Calculated properties

According to GGA-PBEsol, 4H-Ag [P63/mmc] has a B<sub>0</sub> of 119 GPa. Experiment gives Ag (Fm-3m) a bulk modulus of 100 GPa (approximate value). According to MACE-MPA-0 (machine-learned potential), ordered W<sub>0.5</sub>Mo<sub>0.5</sub>GeSi [P4/mmm] has a B<sub>0</sub> of 202 GPa. According to GGA-PBEsol, CaHg2 [P6/mmm] has a B<sub>0</sub> of 46 GPa. At the PET-OMAD-S (machine-learned potential) level, MgAg2In [Fm-3m] shows a B<sub>0</sub> of 76 GPa. At the GGA-PBEsol level, TiNb<sub>3</sub>H<sub>8</sub> [Pm-3m] shows a B<sub>0</sub> of 181 GPa. At the PET-OMAD-S (machine-learned potential) level, In2AlAs3 [Imm2] shows a B<sub>0</sub> of 57 GPa. According to GGA-PBEsol, VWCN [P3m1] has a B<sub>0</sub> of 369 GPa. At the GGA-PBEsol level, ordered AlAs<sub>0.5</sub>Sb<sub>0.5</sub> [P-4m2] (-1% biaxial strain in the (001) plane) shows a B<sub>0</sub> of 64 GPa. At the GGA-PBEsol level, ordered Mg<sub>0.5</sub>Zn<sub>0.5</sub>O [P-4m2] shows a B<sub>0</sub> of 133 GPa. According to PET-OMAD-S (machine-learned potential), epsilon-TiH<sub>2</sub> [I4/mmm] (at 12 GPa) has a B<sub>0</sub> of 181 GPa. In the lab, TiH2 (I4/mmm) shows a bulk modulus of 142 GPa (powder, synchrotron X-ray diffraction to 90 GPa). According to PET-OMAD-S (machine-learned potential), chalcopyrite LiGaTe2 [I-42d] (at 1 GPa) has a B<sub>0</sub> of 34 GPa. According to GGA-PBEsol, WV<sub>2</sub> [Fd-3m] has a B<sub>0</sub> of 252 GPa.